Simulation summary

Within mBEEF, KC2N2I in C2/m (+2% uniaxial strain along [010]) (remark: doubtful: differences from other cells or methods may come from unequal k-meshes, smearings or other settings) is found to have a strain-induced change in total energy of 0.033 meV per atom. AlInBi4Se8 in P2/m (-1% uniaxial strain along [100]) was studied in r2SCAN-L, where its density of states within about 0.4 eV of the Fermi energy equals 0.374 states/eV per atom. Within PET-OMat-S (machine-learned potential), BaMg2Cu3 in P4/mmm is found to have an E$_{form}$ of 0.0 eV atom⁻¹. Within DFT (r2SCAN), monoclinic Al$_2$B$_4$PAs$_5$ in Cm, no. 8 is found to have a cell parameter a of 13.06 Å, a unit-cell parameter b of 3.533 Å, a lattice constant c of 8.728 Å, a density ρ of 4.310 g cm⁻³, a mean nearest-neighbour (NN) spacing of 2.119 Å and an interaxial angle β in the conventional cell of 105.9 °. Within DFT (PBEsol), α-cristobalite GeO2 in P41212 (remark: doubtful) is found to have a lattice constant c of 7.185 Å. Experimentally, it has a = 4.99, c = 7.06 Å (α-cristobalite type). Within evGW0@PBEsol, rhombohedral Ir$_4$P$_4$Se$_3$S in R3, no. 146 is found to have a computed lowest direct bandgap of 2.692 eV. trigonal Zr$_6$C in P$\bar{3}$1m, no. 162 was studied in hybrid DFT (HSE06), where its bulk modulus B equals 107 GPa. Within DFT-LDA, CoGe2 in P42/mnm (+1% biaxial strain in the (001) plane) is found to have a density of states within about 0.2 eV of the Fermi energy of 0.520 states/eV per atom. trigonal Ga$_4$In$_2$PSb$_5$ in P3m1, no. 156 was studied in BEEF-vdW, where its spectral reflectance at 589 nm equals 45.63 %, its real part of the complex refractive index at 589 nm equals 4.607, its Im(ñ) at 589 nm equals 1.568, its real part of the complex refractive index at 193 nm equals 0.787 and its Im(ñ) at 193 nm equals 2.044. Within PBE0, orthorhombic Al$_2$Te$_3$ in Imm2, no. 44 is found to have a computed E$_{gap}$ of 2.5 eV. In experiments on Al2Te3 (phase not stated), the band gap is 2.5 eV. tetragonal GaRu$_2$Sc$_3$ in P4/mmm, no. 123 (under biaxial strain of +1% in the (001) plane) was studied in r2SCAN+D3(BJ)-ATM, where its density of states within about 0.2 eV of the Fermi energy equals 0.463 states/eV per atom, its strain-induced change in total energy equals 2.336 meV per atom and its average in-plane stress (tensile positive) equals 2.060 GPa. monoclinic BiSrO$_3$ was studied in hybrid DFT (HSE06), where its cell volume per atom equals 15 Å3/atom. In experiments on BiSrO3 (P21/c), the volume is 15.38 Å³/atom (diffraction).